CoAs2 [Pnnm] / DFT (PBE) / enthalpy of formation: -0.3 eV/atom [expt.: formation enthalpy = -22 kcal/mol (marcasite, 298 K)]
C, two-dimensional crystal, biaxial strain ε∥ = +1.2% / r2SCAN meta-GGA / E(ε) − E(0): 9.576 meV per atom / average in-plane stress (tensile positive): 4.867 N/m
Ta2S5 [Pbam] / DFT (PBE) / total-energy difference E − E_Pmm2: -57.79 meV per atom
VTiSi4 [Amm2] / LAK / DOS near EF (about ±0.2 eV): 0.416 states/eV per atom
YCl [P63mc] / DFT-LDA / volume per atom: 24 Å^3/atom
CsCl-type PdLi [Pm-3m], +1% biaxial strain in the (001) plane / DFT (PBEsol) / volume per atom: 13 Å^3/atom [expt.: unstrained PdLi (Pm-3m): volume = 13.19 Å³/atom (diffraction)]
Sn4S3Se5 [Cm], -3% biaxial strain in the (010) plane / rev-vdW-DF2 / volume per atom: 24 Å^3/atom
Pb2Fe2LaCe [P4mm] / PET-OMat-S (machine-learned potential) (remark: without LO-TO splitting) / highest Γ-point phonon frequency: 173 cm⁻¹